Calculated properties

MnS2 (space group R-3m), +3.6% biaxial strain in the (0001) plane / rVV10 / volume per atom: 21 A^3/atom [measured: unstrained MnS2 (Pa-3): volume = 18.76 Å³/atom (diffraction)]
CdPb4SSe4 (space group I-4m2) / r2SCAN+rVV10 / volume per atom: 36 A^3/atom
intermetallic Ta5Rh (space group Cmmm) / HSE06 / volume per atom: 17 A^3/atom
Hg3MgS3Se (space group R3m) / r2SCAN / volume per atom: 26 A^3/atom
intermetallic NbMo2Al9 (space group Fmmm) / HSE06 / volume per atom: 15 A^3/atom
BaGa2Se4 (space group Cccm) / PET-OMat-S (machine-learned potential) / volume per atom: 30 A^3/atom
ceria (CeO2) (space group Fm-3m), +1% biaxial strain in the (111) plane / optPBE-vdW / volume per atom: 14 A^3/atom [measured: unstrained CeO2 (Fm-3m): volume = 13.18 Å³/atom (298 K, diffraction)]
intermetallic MoFe2Al (space group Fm-3m) / PBEsol (remark: not the ground state) / volume per atom: 12 A^3/atom